Compound; Space group; Case; Theory; Remark; Result; measured
monoclinic NiSi2; C2/m; -; PBEsol; -; energy of formation -0.3 eV/atom; NiSi2 (Fm-3m): formation enthalpy = -87.7 kJ/mol, or -0.303 eV/atom
tetragonal MnK3Cl5; I4/mcm; FM state; HISS; -; largest spin moment on one atom 4.481 μB; -
trigonal GaY3Mg2; P-3m1; -; LDA; -; density of states within about 0.2 eV of the Fermi level 1.013 states/eV per atom; -
orthorhombic PtMo3B4; Pmmm; uniaxially strained by +1% along [100]; r2SCAN; -; volume 10 Å³/atom; -
VFeIr2; Pmmm; -; PBEsol; -; energy of formation -0.3 eV/atom; -
orthorhombic AuAgCs2S2; Pmma; -; PBEsol; -; "density 6.261 g/cm³; mean distance to the nearest neighbour 2.848 Å"; -
Ir3Rh3Pt2Al8; C2/m; -; MS1; doubtful: it includes the strain energy of another functional's geometry; energy of formation -1.1 eV/atom; -
rhombohedral Mg7S5SeTe; R3m; -; MACE-MPA-0 (machine-learned potential); -; energy of formation -1.3 eV/atom; -
rhombohedral Al4AuGdGe2; R-3m; -; SevenNet-l3i5 (machine-learned potential); -; volume 20 Å³/atom; -
orthorhombic Ba3SSe2; Immm; shear strain of +4.5% between the [001] and [100] directions; r2SCAN; doubtful; mean electron mass 0.43 m_e; -
rhombohedral Mo3W4; R-3m; -; r2SCAN+SOC; -; volume 16 Å³/atom; -
tetragonal Bi3Ca7O2; I4/mmm; in the unit cell of Sr7Bi3O2; TM; -; density of states within about 0.4 eV of the Fermi level 0.498 states/eV per atom; -
stannite ZnCu2SiTe4; -; +3% uniaxial deformation along [110], cell otherwise fixed; PET-MAD-S 1.6 (machine-learned potential); -; "energy relative to the unstrained cell 6.667 meV/atom; uniaxial stress, positive in tension 2.629 GPa"; -
cubic ScIrBa2O6; Fm-3m; -; LDA; doubtful; volume 13 Å³/atom; -
orthorhombic CoRhIrV; Pmmm; -; HSE06; without LO-TO splitting; top optical phonon 275 cm-1; -
tetragonal HgMn4O5; I4/m; spins antiparallel between neighbouring (001) planes; r2SCAN; -; "density of states within about 0.4 eV of the Fermi level 0.254 states/eV per atom; largest spin moment on one atom 4.418 μB; energy relative to the ferromagnetic start -34.77 meV per Mn atom"; -
rhombohedral Cu2NiBa; R3m; -; WC; -; "density of states within about 0.2 eV of the Fermi level 0.563 states/eV per atom; mean Fermi velocity 4.869 10⁵ m/s"; -
tetragonal La2As; I4/mmm; -; MACE-MPA-0 (machine-learned potential); -; volume 29 Å³/atom; -
LaHgPb; P63mc; on the lattice of EuHgPb; OFR2; -; density of states within about 0.2 eV of the Fermi level 0.911 states/eV per atom; -
trigonal La2BaSe3; P-3m1; -; r2SCAN; -; bulk modulus 59 GPa; -
monoclinic HfFeNaTe4; Cm; -; HSE06; -; calculated band gap 0.0 eV; -
trigonal WHfSi2C4; P3m1; ordering with P3m1 symmetry, 20% of pairs unlike; r2SCAN; -; density of states within about 0.4 eV of the Fermi level 0.336 states/eV per atom; -
monoclinic In5Te6; C2/m; -; r2SCAN; -; volume 31 Å³/atom; -
hexagonal TaN; P-62m; uniaxially strained by +2% along [1-100]; r2SCAN; -; volume 12 Å³/atom; unstrained TaN (P-62m): volume = 11.34 Å³/atom (diffraction)
rhombohedral VLiSe2; R3m; -0.75% (0001) biaxial strain; r2SCAN; -; volume 17 Å³/atom; -
triclinic C10H8Cl2AgI2N2; P-1; (001) in-plane biaxial strain of -3.6%, no out-of-plane cell relaxation; LDA; -; calculated band gap 0.0 eV; -
monoclinic Nb2CrHfC4; C2/m; spins antiparallel between neighbouring (001) planes; PBEsol; -; "density 8.982 g/cm³; mean distance to the nearest neighbour 2.168 Å"; -
tetragonal InMnZr2; P4/mmm; under 7.5 GPa pressure; PBEsol; -; "density 8.107 g/cm³; mean distance to the nearest neighbour 2.941 Å; mean distance from the In site to its 8 nearest neighbours 2.943 Å"; -
monoclinic Al4GaBP6; Cm; +3% uniaxial deformation along [010], cell otherwise fixed; PBEsol; -; "hole mass (harmonic mean over directions) 0.368 m_e; energy relative to the unstrained cell 7.911 meV/atom; uniaxial stress, positive in tension 4.432 GPa"; -
Ti3AlN2; P63/mmc; -; SevenNet-l3i5 (machine-learned potential); -; "elastic constant C44 88.48 GPa; Poisson's ratio (Hill average) 0.284; longitudinal speed of sound in a polycrystal 8.409 km/s; transverse speed of sound in a polycrystal 4.615 km/s; elastic Debye temperature 669.3 K"; -
tetragonal K3SiCl7; P4/mbm; -; r2SCAN; -; "density 2.207 g/cm³; mean distance to the nearest neighbour 2.604 Å; lattice constant a 9.446 Å; lattice constant c 6.637 Å; mean distance from the Cl site to its first shell of neighbours 2.820 Å"; -
cubic Ir2CrGe; Fm-3m; -; PBEsol; without LO-TO splitting; top optical phonon 244 cm-1; -